* MoS2, sheet: SevenNet-l3i5 (machine-learned potential) (remark: without LO-TO splitting) ω_max(Γ) 468 cm⁻¹
* MnFeCo₆ (Fm-3m, No. 225): MEAM (force field) bulk modulus B 202 GPa
* Pt₃Fe (Pm-3m, No. 221), on the lattice of Ni3Fe: r2SCAN computed electronic band gap 0.00 eV
* InNO₄ (P3₁21, No. 152): r2SCAN electron band mass 0.33 m_0
* BiAlO₃ (R3m, No. 160): rSCAN computed direct band gap 1.312 eV
* Zr₃GeO₈ (I-42m, No. 121): PBEsol V/N 10.9 Å³/atom [expt.: volume 10.91 Å³/atom (diffraction)]
* TiNbN₂ (P4/mmm, No. 123): optB86b-vdW N(E) within ~0.2 eV of EF 0.472 states/eV per atom, ⟨vF⟩ 7.719 10⁵ m/s
* AlBN2 (P3m1): HSE06@PBE computed direct band gap 6.508 eV